Q: What does GGA-PBE give for Al2Ga2InO12Sc3 (space group R3) (remark: doubtful)?
A: The harmonic mean of the directional hole effective masses is 2.616 m_e.

Task: estimate the GGA-PBEsol result for a V_Ni^{0} center in Ni3Sn-type Ni3Zr (24-site supercell, μ_Ni at the Ni-rich limit).
Answer: defect formation enthalpy ΔHf 1.74 eV

Q: What does HSE06+D3(BJ) give for a two-dimensional structure of GeSe6Sn2 (space group C2/m) (2 monolayers)?
A: The ionization potential is 6.28 eV.

Q: What does LDA give for a two-dimensional structure of As3Br3Sb4 (space group C2/m) (2 monolayers)?
A: The work function Φ is 4.92 eV.

Task: estimate the GGA-PBEsol result for Al2Cd (space group Immm).
Answer: lattice parameter along the a axis 2.880 Å, b lattice parameter 4.171 Å, c-axis lattice parameter 9.150 Å, density 5.027 g cm⁻³, ⟨dNN⟩ 2.880 Å and shortest interatomic distance 2.880 Å

Experimentally, HfO2 (phase not stated) has an electron affinity of 2.5 eV.
Q: What does r²SCAN give for the (100) surface of HfO2 (space group P42/nmc) (8.9 Å film)?
A: The conduction band minimum below the vacuum level is 1.55 eV.

As measured, Ir2O7Sr3 (Ccce) has a = 5.511, b = 5.512, c = 20.883 Å (orthorhombic Ruddlesden-Popper n=2, Bbeb, single crystal, 295 K, Bbeb setting, synchrotron single-crystal x-ray diffraction, on the paper's own axes).
Task: estimate the r²SCAN result for Ir2O7Sr3 (space group Ccce).
Answer: lattice parameter along the a axis 5.504 Å, b lattice parameter 20.95 Å and c-axis lattice parameter 5.504 Å

Q: What does GGA-PBE give for a (100)-cut slab of Al2As3Ga (approximately 10 Å thick, {110} in cubic notation)?
A: The conduction band minimum below the vacuum level is 4.36 eV.